Calculated properties

Compound & Symmetry & Theory & Result & expt. \\
\hline
SrO$_{2}$ (strontium dioxide) & No. 63 & PBEsol & average volume per atom 17.1 Å³ per atom & SrO2 (I4/mmm): volume 13.76 Å³/atom (diffraction) \\
Zr$_{3}$RuAl$_{3}$Sn$_{2}$ & No. 189 & HSE06 & average DOS within approximately ±0.2 eV of the Fermi level 0.420 states/eV per atom & - \\